Simulation summary

Calculations on thiospinel CoRh<sub>2</sub>S<sub>4</sub> (space group Fd-3m) with r2SCAN meta-GGA yield a cell volume per atom of 16.9 Å³ per atom.

With r2SCAN meta-GGA, we obtain for Hf<sub>6</sub>PtBi (space group Pm-3) an unscreened plasma energy of the conduction electrons of 2.44 eV, a first (lowest) plasmon energy of 15.90 eV, a localized surface plasmon resonance quality factor −ε<sub>1</sub>/ε<sub>2</sub> at 633 nm of 0.42, a solar absorptivity of the opaque material of 38 %, a daylight transmittance of a 10 nm film of 22 % and an interband ε<sub>2</sub> averaged over 800–2500 nm of 49.

With r2SCAN+U, we obtain for Pu(SO<sub>4</sub>)<sub>2</sub> (space group R3) a magnitude of the Pu spin magnetic moment with spin-orbit coupling of 3.42 μ_B and a net spin magnetisation including spin-orbit coupling of 3.84 μB per formula unit.

Calculations on MgHfAu<sub>4</sub> (space group C2/m) with r2SCAN meta-GGA yield a closest Au–Au contact distance of 2.85 Å, a nearest-neighbour Hf–Au distance of 2.86 Å and a nearest-neighbour Mg–Au distance of 2.86 Å.

With r2SCAN meta-GGA, we obtain for Y<sub>4</sub>SiSe<sub>2</sub>S (space group P2/m) a worst-axis resistivity scaling figure of merit ρ<sub>0</sub> × λ of 26.1 ×10⁻¹⁶ Ω m².

Calculations on Er(NO3)3 (space group P21/c) with r2SCAN+rVV10 yield a hole DOS mass m<sub>dh</sub> of 9.3 m_0, a valence-band effective DOS at 300 K of 7.1e+20 cm^-3 and a splitting of the top two valence bands of 0.00 eV.

Calculations on RbAsF<sub>6</sub> (space group R-3) with r2SCAN meta-GGA yield a K/G of 1.90, a longitudinal speed of sound of 2.88 km/s, a v<sub>t</sub> of 1.60 km/s, a mean acoustic wave velocity of 1.78 km/s, a T<sub>D</sub> of 215 K and a κ<sub>ph</sub>,min of 0.56 W m⁻¹ K⁻¹.

Calculations on RbGa<sub>2</sub>I<sub>8</sub> (space group C2/m) with r2SCAN+rVV10 yield a ΔE<sub>hull</sub> of 105 meV per atom, an atomization energy per atom of 2.32 eV/atom, a mass per unit volume of 3.74 g cm⁻³ and a ΔH<sub>f</sub> (incl. SOC) of -0.629 eV/atom.

Calculations on NaLi<sub>2</sub>LaP<sub>2</sub> (space group P-3m1) with r2SCAN meta-GGA yield a formation energy per atom of -1.09 eV/atom.

Calculations on Bi<sub>2</sub>SeS<sub>2</sub> (space group R-3m) with r2SCAN+rVV10 shifted to the HSE06 gap yield a computed E<sub>onset</sub> − E<sub>g</sub> of 0.49 eV, a threshold energy for direct absorption of 10 per micrometer of 2.23 eV, an optical absorption coefficient for vertical transitions at a wavelength of 589 nm of 7.2 per μm and a limiting efficiency of a 0.5-micrometre-thick solar cell based on the direct absorption spectrum of 22.1 %.

Calculations on ordered Mg<sub>2</sub>RhSn<sub>0.5</sub>Ge<sub>0.5</sub> (space group P-6m2) with r2SCAN meta-GGA yield a hyperbolic bandwidth of 0.58 eV and an interband ε<sub>2</sub> averaged over 800–2500 nm of 18.

With HSE06 hybrid DFT, we obtain for In<sub>4</sub>Ge (space group C2/m) a computed band-gap energy of 0.00 eV.

Calculations on K<sub>2</sub>Au<sub>3</sub> (space group Immm) with r2SCAN meta-GGA yield a cell volume per atom of 27.0 Å³ per atom. When K2Au3 (Immm) is measured, the volume is 27.04 Å³/atom (diffraction).

Calculations on Ba<sub>2</sub>GeTe<sub>4</sub> (space group Ama2) with r2SCAN+rVV10 yield an average atomic basin volume of barium from Bader analysis of 29.6 Å³, an average atomic basin volume of germanium from Bader analysis of 19.8 Å³ and an average atomic basin volume of tellurium from Bader analysis of 47.7 Å³.

Calculations on Zr<sub>2</sub>Rh (space group Cmcm) with r2SCAN meta-GGA yield a hyperbolic bandwidth of 0.00 eV and an interband ε<sub>2</sub> averaged over 800–2500 nm of 48.

Calculations on Ca<sub>4</sub>Pd<sub>2</sub>AgAu (space group R-3m) with r2SCAN meta-GGA yield an elastic stiffness constant C<sub>11</sub> of 82.1 GPa, an elastic stiffness constant C<sub>12</sub> of 38.5 GPa, an elastic stiffness constant C<sub>13</sub> of 36.7 GPa, an elastic stiffness constant C<sub>33</sub> of 85.4 GPa, an elastic stiffness constant C<sub>44</sub> of 21.4 GPa and an elastic stiffness constant C<sub>14</sub> of -1.4 GPa.